{"compound": "alpha-quartz SiO2", "method": "MACE-MPA-0 (machine-learned potential)", "volume [Å³ per atom]": 13, "measured": "volume = 12.56 Å³/atom (diffraction)"}
{"compound": "H2 Sn1 V2 Zr1", "space_group": "Pmm2", "method": "PBEsol", "volume [Å³ per atom]": 12}
{"compound": "Co1 Cu1", "space_group": "Pmm2", "system": "-1.5% biaxial strain in the (001) plane", "method": "MEAM (force field)", "volume [Å³ per atom]": 11}
{"compound": "ordered Mg0.5Zn0.5O", "space_group": "P3m1", "method": "PBEsol", "volume [Å³ per atom]": 12}
{"compound": "Co1 Ni1 Ru2 Si8", "space_group": "P2/m", "system": "at 3 GPa", "method": "PET-OMat-S (machine-learned potential)", "volume [Å³ per atom]": 14}
{"compound": "fcc Au", "system": "+1.6% biaxial strain in the (001) plane", "method": "PET-OMAD-S (machine-learned potential)", "volume [Å³ per atom]": 17, "measured": "unstrained Au (Fm-3m): volume = 16.96 Å³/atom (diffraction)"}
{"compound": "In2 N2 Sr3 Zr3", "space_group": "P-4m2", "system": "+1.2% biaxial strain in the (001) plane", "method": "PBEsol", "volume [Å³ per atom]": 22}
{"compound": "Hg2 Th1", "space_group": "P63/mmc", "method": "MACE-MPA-0 (machine-learned potential)", "remark": "doubtful: it relaxed to a cell whose proportions differ from the given one's by over 8%", "volume [Å³ per atom]": 26, "measured": "volume = 25.12 Å³/atom (diffraction)"}